Crystal & Space group & Method & Remark & Result & expt. \\
\hline
bromellite (beryllium oxide) & - & GW (G0W0@PBE) & - & calculated VBM–CBM gap 10.48 eV & band gap = 10.6 eV \\
trigonal TaVSi & P3m1 & r2SCAN meta-GGA & doubtful & average band velocity magnitude at E$_{F}$ 3.913 10⁵ m/s & - \\
kotulskite (PdTe) & P63/mmc & DFT (PBEsol) & - & V/N 21.0 A^3/atom & volume = 21.17 Å³/atom (diffraction) \\
trigonal HfZr$_{3}$Al$_{2}$C$_{2}$ & P3m1 & DFT (PBEsol) & - & ΔH$_{f}$ -0.72 eV atom⁻¹ & - \\